{"compound": "RuCoSi2", "space_group": "P4/mmm, No. 123", "method": "DFT-PBEsol", "stiffness matrix element C13 [GPa]": 166.9, "stiffness matrix element C33 [GPa]": 441.2, "stiffness matrix element C44 [GPa]": 77.80, "ν_VRH": 0.343, "longitudinal sound velocity vl (polycrystalline) [km s⁻¹]": 6.912, "polycrystalline shear wave velocity [km s⁻¹]": 3.381}
{"compound": "TaMo2", "space_group": "P-3m1, No. 164", "method": "DFT-PBEsol", "stiffness matrix element C13 [GPa]": 201.1, "stiffness matrix element C33 [GPa]": 352.4, "stiffness matrix element C44 [GPa]": 122.3, "Drude ħω_p (rms average over x, y and z) [eV]": 7.674, "ωp (basal plane) [eV]": 7.540, "free-carrier plasma energy in the c direction [eV]": 7.934}
{"compound": "AlCu", "space_group": "P63/mmc, No. 194", "method": "DFT-PBEsol", "stiffness matrix element C13 [GPa]": 79.87, "stiffness matrix element C33 [GPa]": 255.5, "stiffness matrix element C44 [GPa]": 50.96, "Drude ħω_p (rms average over x, y and z) [eV]": 6.247, "ωp (basal plane) [eV]": 6.149, "free-carrier plasma energy in the c direction [eV]": 6.440}
{"compound": "AgCuSn2", "space_group": "P-3m1, No. 164", "method": "DFT-r2SCAN", "stiffness matrix element C13 [GPa]": 50.19, "stiffness matrix element C33 [GPa]": 120.9, "stiffness matrix element C44 [GPa]": 36.17, "Drude ħω_p (rms average over x, y and z) [eV]": 7.551, "ωp (basal plane) [eV]": 8.130, "free-carrier plasma energy in the c direction [eV]": 6.235}
{"compound": "ZrNbC", "space_group": "R3m, No. 160", "method": "DFT-PBEsol", "stiffness matrix element C13 [GPa]": 106.8, "stiffness matrix element C33 [GPa]": 275.0, "stiffness matrix element C44 [GPa]": 18.47, "Drude ħω_p (rms average over x, y and z) [eV]": 4.503, "ωp (basal plane) [eV]": 4.316, "free-carrier plasma energy in the c direction [eV]": 4.856}
{"compound": "hcp Sc", "space_group": "P63/mmc", "system": "at 4 GPa", "measured": "Sc (P63/mmc) at ambient pressure: C13 29.4 GPa (295 K, measured values compiled by Hearmon), C33 107 GPa (295 K, measured values compiled by Hearmon), C44 27.5 GPa (single crystal, 300 K), longitudinal speed of sound 5.57 km/s, transverse speed of sound 3.07 km/s; Sc (hcp, α, P63/mmc) at ambient pressure: Poisson's ratio 0.279 (298 K)", "method": "DFT-PBEsol", "stiffness matrix element C13 [GPa]": 39.88, "stiffness matrix element C33 [GPa]": 123.7, "stiffness matrix element C44 [GPa]": 35.99, "ν_VRH": 0.270, "longitudinal sound velocity vl (polycrystalline) [km s⁻¹]": 6.011, "polycrystalline shear wave velocity [km s⁻¹]": 3.375}
{"compound": "Zn2STe", "space_group": "P-4m2, No. 115", "method": "DFT-PBEsol", "stiffness matrix element C13 [GPa]": 50.06, "stiffness matrix element C33 [GPa]": 84.27, "stiffness matrix element C44 [GPa]": 36.09, "ν_VRH": 0.306, "longitudinal sound velocity vl (polycrystalline) [km s⁻¹]": 4.383, "polycrystalline shear wave velocity [km s⁻¹]": 2.316}
{"compound": "LuBSe3", "space_group": "R-3c, No. 167", "method": "DFT-PBEsol", "stiffness matrix element C13 [GPa]": 45.12, "stiffness matrix element C33 [GPa]": 62.49, "stiffness matrix element C44 [GPa]": 27.50, "ν_VRH": 0.323, "longitudinal sound velocity vl (polycrystalline) [km s⁻¹]": 3.957, "polycrystalline shear wave velocity [km s⁻¹]": 2.023}
{"compound": "HfNbN2", "space_group": "P-6m2", "method": "DFT (LDA)", "stiffness matrix element C13 [GPa]": 178.0, "stiffness matrix element C33 [GPa]": 644.1, "stiffness matrix element C44 [GPa]": 164.4, "ν_VRH": 0.260, "longitudinal sound velocity vl (polycrystalline) [km s⁻¹]": 7.037, "polycrystalline shear wave velocity [km s⁻¹]": 4.009}
{"compound": "TiAgAl2", "space_group": "P4/mmm, No. 123", "method": "DFT-r2SCAN", "stiffness matrix element C13 [GPa]": 89.97, "stiffness matrix element C33 [GPa]": 167.2, "stiffness matrix element C44 [GPa]": 82.76, "Drude ħω_p (rms average over x, y and z) [eV]": 4.510, "ωp (basal plane) [eV]": 4.128, "free-carrier plasma energy in the c direction [eV]": 5.191}
{"compound": "dhcp Au", "measured": "Au (Fm-3m): transverse speed of sound 1.2 km/s (polycrystal, 295 K); Au (fcc, Fm-3m): Poisson's ratio 0.42; Au (phase not stated): longitudinal speed of sound 3.24 km/s (hard drawn, isotropic)", "method": "DFT-PBEsol", "stiffness matrix element C13 [GPa]": 143.3, "stiffness matrix element C33 [GPa]": 226.8, "stiffness matrix element C44 [GPa]": 20.18, "ν_VRH": 0.426, "longitudinal sound velocity vl (polycrystalline) [km s⁻¹]": 3.328, "polycrystalline shear wave velocity [km s⁻¹]": 1.194}
{"compound": "RuRhAl2", "space_group": "P4/mmm, No. 123", "method": "DFT-PBEsol", "stiffness matrix element C13 [GPa]": 141.8, "stiffness matrix element C33 [GPa]": 364.2, "stiffness matrix element C44 [GPa]": 128.1, "Drude ħω_p (rms average over x, y and z) [eV]": 5.985, "ωp (basal plane) [eV]": 6.106, "free-carrier plasma energy in the c direction [eV]": 5.736}